First-principles data

crystal  symmetry  measured  functional  mean atomic volume [Å³/atom]
rock salt indium nitride  Fm-3m  InN (P63mc): volume 15.39 Å³/atom (diffraction)  PET-OMAD-S (machine-learned potential)  12.6